DFT results

| formula | symmetry | case | method | remark | top zone-centre optical mode [cm⁻¹] | experiment |
|---|---|---|---|---|---|---|
| barium lutetium manganese oxide BaLuMn2O6 | P4/mmm, tetragonal | - | MACE-MPA-0 (machine-learned potential) | without LO-TO splitting | 536 | - |
| lead aluminum zirconium oxide PbAl2ZrO6 | R32, rhombohedral | - | MACE-MPA-0 (machine-learned potential) | without LO-TO splitting | 739 | - |
| Mn-Co-Al compound MnCo2Al3 | P4/mmm, tetragonal | - | PBEsol | without LO-TO splitting | 411 | - |
| TiCo4Ir | F-43m | - | PBEsol | without LO-TO splitting | 409 | - |
| MgB2GeN4 | I-42m, tetragonal | - | SG4 | without LO-TO splitting | 927 | - |
| Li2CaGeSe4 | I-42m, tetragonal | - | PBEsol | without LO-TO splitting | 378 | - |
| Pb2Hg3SSe4 | R3m, rhombohedral | - | MACE-MPA-0 (machine-learned potential) | without LO-TO splitting | 265 | - |
| InCuAl2O4 | P-6m2 | -2.25% uniaxial strain along [11-20] | WC | without LO-TO splitting | 800 | - |
| In6P2AsSb3 | P3m1 | - | PBEsol | without LO-TO splitting | 307 | - |
| Fe-Pd compound FePd5 | R32, rhombohedral | - | EAM (force field) | without LO-TO splitting | 216 | - |
| Mn-Pd-Pt-Ni compound Mn4PdPtNi4 | P4/m, tetragonal | - | PBEsol | without LO-TO splitting | 286 | - |
| CuAlO2 | R3m | - | MACE-MPA-0 (machine-learned potential) | without LO-TO splitting | 782 | CuAlO2 (delafossite 3R, R-3m): highest zone-centre phonon 773 cm⁻¹ (powder, 300 K, Raman spectroscopy) |
| Sc-Ti-Co-In compound ScTiCoIn | P4mm, tetragonal | - | PET-OMat-S (machine-learned potential) | without LO-TO splitting | 233 | - |
| Nb-Ni-Au compound Nb6NiAu | Pm-3, cubic | - | SevenNet-l3i5 (machine-learned potential) | without LO-TO splitting | 241 | - |
| Ni-Al compound Ni4Al5 | P-1, triclinic | - | MACE-MPA-0 (machine-learned potential) | without LO-TO splitting | 416 | - |
| Ni-Zn compound Ni4Zn3 | I4/mmm, tetragonal | - | PET-OMat-S (machine-learned potential) | without LO-TO splitting | 265 | - |
| Ca-Li-Al-Cd compound Ca8Li6AlCd | Cmmm, orthorhombic | - | SevenNet-l3i5 (machine-learned potential) | without LO-TO splitting | 235 | - |
| YGeTaO6 | P312, trigonal | - | SevenNet-l3i5 (machine-learned potential) | without LO-TO splitting | 727 | - |
| Ni-Pd-In compound NiPd2In3 | P3m1, trigonal | - | SevenNet-l3i5 (machine-learned potential) | without LO-TO splitting | 216 | - |
| calcium lithium platinum germanide Ca2LiPt4Ge3 | P-4m2, tetragonal | - | PBEsol | without LO-TO splitting | 397 | - |
| Ru-Mo compound Ru7Mo3 | P-6m2, hexagonal | - | PET-OMat-S (machine-learned potential) | without LO-TO splitting | 222 | - |
| Sc-Co-Ag compound Sc3CoAg2 | P4/mmm, tetragonal | - | MACE-MPA-0 (machine-learned potential) | without LO-TO splitting | 227 | - |
| BaSrIn2 | R3m | - | MACE-MPA-0 (machine-learned potential) | without LO-TO splitting | 130 | - |
| barium strontium thallium oxide Ba2SrTlO | P4/mmm, tetragonal | - | HSEsol | without LO-TO splitting | 246 | - |